| Crystal | Space group | System | Method | Remark | Result | expt. |
|---|---|---|---|---|---|---|
| SnWO5 | Pmc21 | - | LDA | - | theoretical band gap 1.33 eV | - |
| NbHf5N6 | C2/m | (100) slab, 9.5 Å slab | PBEsol | - | surface energy 2.98 J/m² | - |
| K2GeAs2 | C2/c | Se substituting for As, 1 in 12 | PBEsol | doubtful: it includes the strain energy of another functional's geometry | substitution energy -0.59 eV | - |
| periclase (magnesium oxide) | - | (110) slab, 7.5 Å slab | PBEsol+D3(BJ) | - | electron affinity 2.43 eV | MgO (Fm-3m): electron affinity 1 eV |
| AlBN2 | P3m1 | Va_B⁰ center (site 2 of 2), biaxial ε_∥ = -2%, (0001) plane in the ordered lattice's basis, cell size 32 atoms | PBEsol+D3(BJ) | - | net spin moment of the cell 1 μB; largest spin moment on one atom 0.324 μB | - |
| nickel oxide | Fm-3m | - | PBE | - | density of states within about 0.4 eV of the Fermi level 0.575 states/eV per atom; spin polarisation near the Fermi level -12.14 %; largest spin moment on one atom 1.467 μB | ordered moment 2.2 μB (for Ni, 300 K, magnetic X-ray scattering) |
| Zn2CaSb2 | P-3m1 | - | PBEsol | - | density of states within about 0.4 eV of the Fermi level 0.067 states/eV per atom | - |
| GeSb2SeTe3 | R3m | sheet, 1 layer | WC | doubtful: it includes the strain energy of another functional's geometry | formation energy -0.10 eV per atom | - |
| Ga4Te2SeS | P3m1 | Sb_S center, substitution level 1/4 | SevenNet-l3i5+D3(BJ) (machine-learned potential) | - | substitution energy 1.36 eV | - |
| Al2CuNi | P4/mmm | (110) slab, 6.1 Å slab | PBE | - | density of states within about 0.2 eV of the Fermi level 0.412 states/eV per atom | - |
| MoTi3N2 | Imm2 | - | optB86b-vdW | doubtful: it includes the strain energy of another functional's geometry | formation energy -1.20 eV per atom | - |
| ZrGeO4 | I41/a | (001) surface, 7.9 Å film | PBE0@PBE | - | electron affinity 2.60 eV | - |
| AlGa2N3 | I-4m2 | Va_Ga⁰ center, calculated in a cell of 30 atoms | HSE06@PBE | - | theoretical widest gap near the Fermi level 1.905 eV; theoretical gap between filled and empty levels 1.075 eV; net spin moment of the cell 3 μB; largest spin moment on one atom 0.233 μB | AlGa2N3 (alloy, P63mc): band gap 4.09 eV (film, photoluminescence peak) |
| orthorhombic lead fluoride | - | (010) slab, 7.7 Å slab | PBEsol | - | electron affinity 2.26 eV | - |
| Pb2SSe | R-3m | (11-20) surface, 8.6 Å film | PBE | - | mean distance to the nearest neighbour 2.792 Å; distance between the film's outermost nuclei 6.502 Å; shortest distance between two atoms 2.752 Å | - |
| Nb2Ta2TiN5 | C2/m | O_N center (next to 2 Nb, 3 Ta and 1 Ti), 10% O-doped | PBEsol | - | lattice constant a 9.737 Å; lattice constant b 4.350 Å; lattice constant c 6.874 Å; mean distance from the doped site to its 6 nearest neighbours 2.322 Å; change in volume per atom 0.638 % | - |
| antimony selenide | Pnma | nanosheet, 4L | LDA | - | ionization potential 5.21 eV | Sb2Se3 (orthorhombic, Pbnm setting, Pnma): ionisation energy 5.13 eV ((100) face, XPS valence band edge and secondary electron cut-off) |
| AlGa2InSb4 | Pmm2 | Va_Sb⁰ center (next to 2 Al and 2 Ga), supercell size: 32 atoms, reference: pure elements | LDA | doubtful: it includes the strain energy of another functional's geometry | formation energy 3.51 eV | - |
| CaSrF4 | P4/mmm | (101) slab, 12.9 Å slab | PBE+D3(BJ) | doubtful: it includes the strain energy of another functional's geometry | surface energy 0.51 J/m² | - |
| trigonal tellurium | - | - | PBE | - | theoretical gap between filled and empty levels 0.182 eV | - |
| cubic gallium phosphide | - | Ge_P center, 6.25% Ge-doped | PBEsol | - | lattice constant a 5.453 Å; mean distance from the doped site to its 4 nearest neighbours 2.397 Å; change in volume per atom 0.772 % | - |
| ZrSeTe | P3m1 | nanosheet, 2L | LDA | doubtful | work function 5.14 eV | - |
| InAlAsSb | R3m | - | MACE-MPA-0 (machine-learned potential) | - | formation energy -0.18 eV per atom | - |
| MgNSe3 | R-3 | - | PBE+D3(BJ) | - | lattice constant a 5.974 Å; lattice constant c 19.15 Å | - |